PBEsol predicts that InPd4SbSn2 [Pmm2, orthorhombic] (in the Ni4InSn2Sb lattice) has a mean nearest-neighbour distance of 2.558 Å and an average of the 9 shortest interatomic distances from the Pd site of 2.664 Å.
PBEsol gives TiWO5 [Pmc21] (-0.75% uniaxial strain along [100]) an atomic volume of 15.8 Å³ per atom.
PET-MAD-S 1.6 (machine-learned potential) predicts that Mo3NbZr2 [R-3m, rhombohedral] (remark: without LO-TO splitting) has a highest Γ-point phonon frequency of 302 cm-1.
DD-PBE0 predicts that O8PtS2 [C2/m, monoclinic] has an optical absorption threshold at 10 per micron of 4.902 eV, a spectral reflectance at 589 nm of 9.717 %, a n at 589 nm of 1.906, a k (589 nm) of 0.000, a n at 193 nm of 1.953 and a k (193 nm) of 1.477.
PBEsol predicts that AlAsIn3P3 [Cm, monoclinic] (biaxially strained by +2.4% in the (010) plane) has a reciprocal of the direction-averaged inverse hole effective mass of 0.126 m₀, a strain energy Es of 11.58 meV per atom and an average in-plane normal stress (+ tensile, − compressive) of 3.077 GPa.
PBEsol predicts that Cs2F6NaRh [Fm-3m, cubic] has an optical absorption threshold at 10 per micron of 5.151 eV, a spectral reflectance at 589 nm of 6.939 %, a n at 589 nm of 1.715, a k (589 nm) of 0.018, a n at 193 nm of 2.377 and a k (193 nm) of 1.737.
SevenNet-l3i5 (machine-learned potential) predicts that CuZnO2 [I41/amd] has an atomic volume of 9.8 Å³ per atom.
PET-MAD-S 1.6 (machine-learned potential) predicts that CuPZr3 [Cmcm, orthorhombic] has a formation enthalpy of -0.66 eV atom⁻¹.
r²SCAN+D3(BJ) predicts that C5H4N2O2 [P2_1/m, monoclinic] (P = 3 GPa) has a lattice parameter a of 5.683 Å, a unit-cell parameter b of 5.595 Å, a lattice parameter c of 7.334 Å, a theoretical density of 1.891 g/cm3, a mean nearest-neighbour distance of 1.155 Å and a d_min(O–first shell) of 1.060 Å. In the lab, C5H4N2O2 (P21/m) shows a = 6.008, b = 6.352, c = 7.483 Å (single crystal, 293 K, single-crystal X-ray diffraction, on the paper's own axes).
HSE06 predicts that Br5Cs2Li2Na [P1, triclinic] (ordered P1 structure) has a calculated electronic band gap of 5.55 eV.
HSE06+D3 predicts that C6H16O4P2 [P-1, triclinic] (P = 2 GPa) has an electron effective mass of 0.98 m₀.
r²SCAN+D3(BJ)-ATM gives C10H12As2O4 [P-1, triclinic] an atomic volume of 10.8 Å³ per atom.
LDA gives Cs3FeO4 [I4/mmm, tetragonal] (remark: doubtful: it includes the strain energy of another functional's geometry) a formation enthalpy of -1.43 eV atom⁻¹.
PET-MAD-S 1.6 (machine-learned potential) predicts that Ru7Ta [Fm-3m, cubic] has a longitudinal acoustic velocity (polycrystalline average) of 5.618 km s⁻¹, an aggregate shear-wave velocity VS of 3.068 km s⁻¹ and a θD from elastic constants of 422.3 K.
r2SCAN predicts that GaO6Y3 [Cmc2_1, orthorhombic] (uniaxial ε_[100] = +2.4%, ε⊥ = 0) (remark: doubtful) has a reciprocal of the direction-averaged inverse hole effective mass of 1.901 m₀.
r2SCAN predicts that Cu2H3KO10S2 [C2/m, monoclinic] (remark: doubtful) has an electron effective mass of 8.65 m₀.
PBEsol predicts that Al3CoRu2 [P4/mmm, tetragonal] has an elastic tensor component C33 of 340.9 GPa, an elastic tensor component C44 of 131.7 GPa, an isotropic Poisson ratio (VRH) of 0.269, a longitudinal acoustic velocity (polycrystalline average) of 6.930 km s⁻¹, an aggregate shear-wave velocity VS of 3.895 km s⁻¹ and a θD from elastic constants of 554.4 K.
MACE-MPA-0 (machine-learned potential) gives phi-AgIn2 an atomic volume of 23.3 Å³ per atom. Experimentally, it has a volume of 22.17 Å³/atom (diffraction).
LDA predicts that Hg4N12OP6 [I-43m, cubic] has a bulk modulus K of 179 GPa.
HSE06 predicts that AlB2Ga2N5 [Imm2, orthorhombic] (+1.8% shear deformation between [010] and [001]) has an optical absorption threshold at 10 per micron of 5.557 eV, a spectral reflectance at 589 nm of 13.83 %, a n at 589 nm of 2.184, a k (589 nm) of 0.000, a n at 193 nm of 2.701 and a k (193 nm) of 0.362.
PBEsol predicts that Al3BGaN5 [R3m, rhombohedral] has a calculated electronic band gap of 2.41 eV.
HSE06 predicts that Pd6Se7Te [Cm, monoclinic] has an average DOS within approximately ±0.4 eV of the Fermi level of 0.316 states/eV per atom.
PBEsol gives As2Hf3Sb2Zr [P-6m2, hexagonal] an average DOS within approximately ±0.4 eV of the Fermi level of 0.270 states/eV per atom and a ΔE vs. P3m1 order of 0.000 meV per atom.
PBEsol gives NbSe [P63/mmc] (on the lattice of NbS) a θD from elastic constants of 486.2 K.
HSE06 predicts that Y3MoO6 [R-3] (+3% biaxial strain in the (10-10) plane) (remark: doubtful: a missing or small moment may come from starting with too little spin, or none) has a calculated Eg^dir of 1.399 eV.
LDA gives Te3W [Cmcm, orthorhombic] an average DOS within approximately ±0.2 eV of the Fermi level of 0.403 states/eV per atom.
MS-PBEl predicts that K2N2Ti [P-3m1, trigonal] (biaxially strained by -2.4% in the (0001) plane) has an average DOS within approximately ±0.2 eV of the Fermi level of 0.428 states/eV per atom.
PBEsol gives Fe3MnNiPd3 [Pmm2, orthorhombic] a spin polarization near EF of -54.30 % and a largest on-site spin moment of 3.420 μ_B.
HSE06 predicts that BrCl4InK4 [Cm, monoclinic] (biaxially strained by -1.2% in the (001) plane) has a calculated Eg^dir of 4.025 eV.
LDA predicts that AlGaO3 [R3m, rhombohedral] has an atomic volume of 9.4 Å³ per atom.
r²SCAN+SOC predicts that Bi4SSc5 [I4/mmm, tetragonal] has an average DOS within approximately ±0.2 eV of the Fermi level of 0.313 states/eV per atom.
MACE-MPA-0 (machine-learned potential) gives V3Cr4 [R-3] an atomic volume of 12.4 Å³ per atom.